DFT results

B2 MgAu (space group Pm3̄m)
functional: revPBE
volume: 18 Å³ per atom
experimental value: volume 17.31 Å³/atom (diffraction)

KAs4O6I (space group P6/mmm), +0.5% biaxial strain in the (0001) plane
functional: PET-OMat-S (machine-learned potential)
volume: 20 Å³ per atom
experimental value: unstrained KAs4O6I (P6/mmm): volume 18.35 Å³/atom (diffraction)

CrMo₇N₈ (space group P3m1), +1.2% (0001) biaxial strain
functional: PBEsol
volume: 10 Å³ per atom

ZrSnSr₂O₆ (space group P4/mmm)
functional: CHGNet 0.3.0+D3(BJ) (machine-learned potential)
volume: 14 Å³ per atom

AgAl (space group C2/m), -0.5% (100) biaxial strain
functional: PET-MAD-S 1.6 (machine-learned potential)
volume: 16 Å³ per atom
experimental value: unstrained AgAl (R-3m): volume 17.18 Å³/atom (diffraction)

MgCu3Cd2O6 (space group P4mm), at 3 GPa
functional: rev-vdW-DF2
volume: 12 Å³ per atom

rock salt SrO, P = 2 GPa
functional: PET-MAD-S 1.6 (machine-learned potential)
volume: 17 Å³ per atom
experimental value: SrO (Fm-3m) at ambient pressure: volume 17.01 Å³/atom (diffraction)

Ni₅MnO₈ (space group F4̄3m)
functional: PBE+U
volume: 10 Å³ per atom

Sn₂PtY (space group P4/mmm)
functional: MACE-MPA-0 (machine-learned potential)
volume: 22 Å³ per atom

PbC₃O₈ (space group Cmmm)
functional: PBE
volume: 10 Å³ per atom

MgPbO₂ (space group P4mm)
functional: LDA
volume: 17 Å³ per atom

ZnMgGeO₄ (space group I2₁2₁2₁), [010] axis strained uniaxially by +2.4%
functional: rigid-ion Morse (force field)
volume: 12 Å³ per atom

BiAsO₄ (space group I4̄), P = 0.5 GPa
functional: PBEsol
volume: 22 Å³ per atom
experimental value: BiAsO4 (P21/c) at ambient pressure: volume 13.35 Å³/atom (diffraction)

Ni₃CoSi₈ (space group Pmmm), +0.75% (001) biaxial strain
functional: PET-OMat-S (machine-learned potential)
volume: 13 Å³ per atom

H (space group I4/mmm), [001] axis strained uniaxially by +1.2%
functional: PET-MAD-S 1.6+D3(BJ) (machine-learned potential)
volume: 14 Å³ per atom

Ge3Si2 (space group R3m), +1.5% biaxial strain in the (100) plane
functional: PBEsol
volume: 22 Å³ per atom

Ni₁₂Ca₂As₇ (space group P6̄)
functional: PBE
volume: 14 Å³ per atom

kesterite SnZnCu₂S₄, +2% (001) biaxial strain
functional: PBE
volume: 21 Å³ per atom
experimental value: unstrained SnZnCu2S4 (I-4): volume 20.02 Å³/atom (293 K, diffraction)

SnGe₇Si₄ (space group Cm)
functional: PBE
volume: 24 Å³ per atom

Li₆S₂HI (space group C2)
functional: PBEsol+D3
volume: 17 Å³ per atom

C₃Si (space group P4̄m2), +2% (001) biaxial strain
functional: Tersoff (force field)
volume: 9 Å³ per atom

Zr₂LaKO₆ (space group Fm3̄m)
functional: SevenNet-l3i5 (machine-learned potential)
volume: 15 Å³ per atom

PdPtGeSi (space group P2₁/m), +0.5% (100) biaxial strain
functional: TPSS
volume: 16 Å³ per atom

NaNCO (space group R3m), [0001] axis strained uniaxially by +2.4%
functional: LDA
volume: 13 Å³ per atom
experimental value: unstrained NaNCO (R3m): volume 13.93 Å³/atom (diffraction)